First-principles data

According to DFT (LDA), Cs substituting for K in KBrF4 (space group I4/mcm) (1 in 4) has a calculated largest gap near E<sub>F</sub> of 3.160 eV and a calculated energy separation between the highest filled and lowest empty states of 3.160 eV.

At the TASK level, a substitutional germanium impurity at the tin site (3-fold site) in α-SnF<sub>2</sub> (space group C2/c) (12.5% Ge) shows a calculated largest gap near E<sub>F</sub> of 4.937 eV and a calculated energy separation between the highest filled and lowest empty states of 4.937 eV.

According to DFT (r2SCAN), a substitutional sulfur impurity at the antimony site in LiMnSb (space group P4/nmm) (1 in 8) has a calculated largest gap near E<sub>F</sub> of 0.699 eV and a calculated energy separation between the highest filled and lowest empty states of 0.000 eV.

At the hybrid DFT (HSE06) level, a substitutional barium impurity at the rubidium site in ordered Cs<sub>0.75</sub>Rb<sub>0.25</sub>Br (space group I4/mmm) (1 in 5) shows a calculated largest gap near E<sub>F</sub> of 5.153 eV and a calculated energy separation between the highest filled and lowest empty states of 0.000 eV.

According to hybrid DFT (HSE06), a neutral thallium monovacancy in TlSbO<sub>3</sub> (space group R-3) (30-atom cell) has a calculated largest gap near E<sub>F</sub> of 3.532 eV and a calculated energy separation between the highest filled and lowest empty states of 0.000 eV.

According to mBJ, diamond (C) has a calculated largest gap near E<sub>F</sub> of 4.954 eV and a calculated energy separation between the highest filled and lowest empty states of 4.954 eV. In experiments on it, the band gap is 5.5 eV (diamond).

At the DSH level, trigonal silver fulminate (AgNCO) (space group R-3) shows a calculated largest gap near E<sub>F</sub> of 5.883 eV and a calculated energy separation between the highest filled and lowest empty states of 5.883 eV.

At the PBEsol+D3(BJ) level, a substitutional tellurium impurity at the antimony site in Al<sub>3</sub>PAsSb (space group P3m1) (under +2.4% of biaxial strain in the (0001) plane (on the ordered crystal's own axes), 1 in 4) shows a calculated largest gap near E<sub>F</sub> of 0.827 eV and a calculated energy separation between the highest filled and lowest empty states of 0.000 eV.

At the r2SCAN+rVV10 level, a neutral selenium monovacancy (next to 3 Cr) in Cr<sub>3</sub>GaTiSe<sub>8</sub> (space group R3m) (26-atom cell) shows a calculated largest gap near E<sub>F</sub> of 0.264 eV and a calculated energy separation between the highest filled and lowest empty states of 0.000 eV.

At the rev-vdW-DF2 level, a substitutional iridium impurity at the tin site in Sr<sub>2</sub>SnO<sub>4</sub> (space group Cmce) (1 in 4) (remark: doubtful) shows a calculated largest gap near E<sub>F</sub> of 1.434 eV. In the lab, undoped Sr2SnO4 (Cmce) shows an optical gap of 4.6 eV (roughly, at an unstated temperature, by optical absorption).

According to HSEsol, a substitutional tin impurity at the lead site (next to 3 Se) in PbCdSeTe (space group P1) (1 in 9) has a calculated largest gap near E<sub>F</sub> of 0.745 eV and a calculated energy separation between the highest filled and lowest empty states of 0.745 eV.

According to hybrid DFT (HSE06), a substitutional niobium impurity at the yttrium site in M-YTaO<sub>4</sub> (1 in 4) has a calculated largest gap near E<sub>F</sub> of 3.059 eV, a calculated energy separation between the highest filled and lowest empty states of 1.897 eV, a net μ<sub>spin</sub> per cell of 2 μB and a highest spin magnetic moment among all atomic sites of 1.256 μB. Experiment gives undoped YTaO4 (C2/c) a band gap of 5.0 eV (transmittance).

At the DFT (r2SCAN) level, an ultrathin sheet of HfZrS<sub>2</sub>Te<sub>2</sub> shows a calculated largest gap near E<sub>F</sub> of 0.235 eV and a calculated energy separation between the highest filled and lowest empty states of 0.235 eV.

According to DD-RSH-CAM, a substitutional bromine impurity at the sulfur site in Ag<sub>2</sub>ZnSnS<sub>4</sub> (space group I-42m) (1 in 16) has a calculated largest gap near E<sub>F</sub> of 0.481 eV and a calculated energy separation between the highest filled and lowest empty states of 0.000 eV.

According to hybrid DFT (HSE06), Re substituting for Mg in akimotoite (MgSiO3) (space group R-3) (1 in 14) has a calculated largest gap near E<sub>F</sub> of 3.669 eV, a calculated energy separation between the highest filled and lowest empty states of 2.169 eV and a net μ<sub>spin</sub> per cell of 1 μB. Measurements on undoped MgSiO3 (enstatite, Pbca) find a band gap of 8.8 eV (300 K, normal-incidence specular reflectance).

At the DFT-PBEsol level, a substitutional lutetium impurity at the yttrium site (site 2 of 2) in h-YInO<sub>3</sub> (1 in 6) shows a calculated largest gap near E<sub>F</sub> of 2.047 eV and a calculated energy separation between the highest filled and lowest empty states of 2.047 eV. As measured, undoped YInO3 (P63cm) has a band gap of 3.8 eV (powder, diffuse reflectance edge).

At the hybrid DFT (HSE06) level, a neutral O vacancy in FrBe2BO3F2 (space group R32) (36-atom cell) shows a calculated largest gap near E<sub>F</sub> of 4.784 eV and a calculated energy separation between the highest filled and lowest empty states of 4.784 eV.

At the hybrid DFT (HSE06) level, a neutral interstitial hydrogen atom in Hf<sub>3</sub>GeO<sub>8</sub> (space group P2/m) (24-atom cell) shows a calculated largest gap near E<sub>F</sub> of 4.008 eV and a calculated energy separation between the highest filled and lowest empty states of 0.000 eV.

According to r2SCAN+D3(BJ)-ATM, a neutral indium monovacancy in ordered In<sub>0.5</sub>Ga<sub>0.5</sub>F<sub>3</sub> (space group P-31c) (48-atom cell) has a calculated largest gap near E<sub>F</sub> of 3.429 eV and a calculated energy separation between the highest filled and lowest empty states of 1.749 eV.

According to DFT-PBEsol, a neutral sulfur monovacancy (site 1 of 8) in a sheet of HfZr<sub>2</sub>TiS<sub>8</sub> (36-atom cell) has a calculated largest gap near E<sub>F</sub> of 1.029 eV and a calculated energy separation between the highest filled and lowest empty states of 0.000 eV.

According to SCAN, a neutral tin-on-lead antisite (site 1 of 2) in Pb<sub>3</sub>SnS<sub>4</sub> (space group Pmn2<sub>1</sub>) (32-atom cell) has a calculated largest gap near E<sub>F</sub> of 0.925 eV and a calculated energy separation between the highest filled and lowest empty states of 0.925 eV.

According to hybrid DFT (HSE06), P substituting for O (next to 1 Hf, 2 La and 1 Sr) in SrLa2HfO6 (space group R3) (1 in 18) has a calculated largest gap near E<sub>F</sub> of 1.782 eV, a calculated energy separation between the highest filled and lowest empty states of 1.476 eV, a net μ<sub>spin</sub> per cell of 1 μB and a highest spin magnetic moment among all atomic sites of 0.579 μB.

According to hybrid DFT (HSE06), a substitutional niobium impurity at the titanium site in K<sub>2</sub>TiAs<sub>2</sub> (space group Ibam) (1 in 6) (remark: doubtful) has a calculated largest gap near E<sub>F</sub> of 0.473 eV.

According to hybrid DFT (HSE06), a neutral scandium monovacancy (site 3 of 3) in Sc<sub>6</sub>AlN<sub>7</sub> (space group C2/m) (42-atom cell) has a calculated largest gap near E<sub>F</sub> of 1.580 eV and a calculated energy separation between the highest filled and lowest empty states of 0.000 eV.

According to N12, BaSbH (space group P1) has a calculated largest gap near E<sub>F</sub> of 0.298 eV and a calculated energy separation between the highest filled and lowest empty states of 0.298 eV.

At the hybrid DFT (HSE06) level, a substitutional bismuth impurity at the sulfur site (site 3 of 4) in RbNbS<sub>3</sub> (space group Cm) (1 in 18) (remark: doubtful) shows a calculated largest gap near E<sub>F</sub> of 0.982 eV.

According to hybrid DFT (HSE06), a neutral bromine monovacancy in RbGeFBr<sub>2</sub> (space group P2<sub>1</sub>/m) (40-atom cell) has a calculated largest gap near E<sub>F</sub> of 2.522 eV, a calculated energy separation between the highest filled and lowest empty states of 1.720 eV and a net μ<sub>spin</sub> per cell of 1 μB.

At the hybrid DFT (HSE06) level, a neutral phosphorus-on-lead antisite in KPbP (space group P6<sub>3</sub>mc) (24-atom cell) shows a calculated largest gap near E<sub>F</sub> of 0.283 eV and a calculated energy separation between the highest filled and lowest empty states of 0.000 eV.

At the DFT-PBEsol level, a substitutional silver impurity at the cadmium site (site 2 of 5) in ordered Cd<sub>0.625</sub>Zn<sub>0.375</sub>S (space group P3m1) (1 in 15) shows a calculated largest gap near E<sub>F</sub> of 0.955 eV and a calculated energy separation between the highest filled and lowest empty states of 0.000 eV.

According to DD-RSH-CAM, N substituting for S in MgCu2SiS2Se2 (space group C2) (1 in 8) (remark: doubtful) has a calculated largest gap near E<sub>F</sub> of 1.997 eV.

At the DFT (LDA) level, a neutral interstitial hydrogen atom in YCd<sub>2</sub>BiO<sub>6</sub> (space group R3) (30-atom cell) shows a calculated largest gap near E<sub>F</sub> of 1.388 eV and a calculated energy separation between the highest filled and lowest empty states of 0.000 eV.

At the DFT-PBEsol level, a neutral I interstitial in Cs2LiCrI6 (space group P-3m1) (30-atom cell) (remark: doubtful) shows a calculated largest gap near E<sub>F</sub> of 0.774 eV.